Computed values

We ran MS0 on Na3TeO3F3 in R3 and found that its ΔHf is -2.05 eV/atom.
We ran DFT (r2SCAN) on MnTaBa2O6 in Fm-3m (remark: not the ground state) and found that its ΔHf is -3.01 eV/atom.
When CoPt in Pmma is calculated with hybrid DFT (HSE06) (remark: not the ground state), the ΔHf is -0.49 eV/atom. Experiment gives CoPt (P4/mmm) a formation enthalpy of -25 kJ/mol, or -0.13 eV/atom (thermochemical compilation).
We ran DFT (LDA) on SnCd4Se5 in I-4 and found that its ΔHf is -0.41 eV/atom.
When Ga3In3Ba4Si2 in Imm2 is calculated with DFT (LDA) (remark: doubtful: it includes the strain energy of another functional's geometry), the ΔHf is -0.43 eV/atom.
We ran DFT (LDA) on omeiite (OsAs2) (remark: doubtful: it includes the strain energy of another functional's geometry) and found that its ΔHf is -0.23 eV/atom.
When AlAgBa in P4/nmm is calculated with DFT-PBEsol, the ΔHf is -0.21 eV/atom.
We ran PET-OMat-S (machine-learned potential) on In4Zn2TiZr5 in I4/mmm and found that its ΔHf is -0.27 eV/atom.
We ran DFT (r2SCAN) on InHf4MgN2 in P-6m2 and found that its ΔHf is -1.04 eV/atom.
We ran DFT-PBEsol on B7N6P in R3m and found that its ΔHf is -0.97 eV/atom.
When Ga3Al2P4Bi in R3m is calculated with DFT (r2SCAN), the ΔHf is -0.43 eV/atom.
We ran PET-OMat-S (machine-learned potential) on Pb3SnS3Se in Pmmm and found that its ΔHf is -0.51 eV/atom.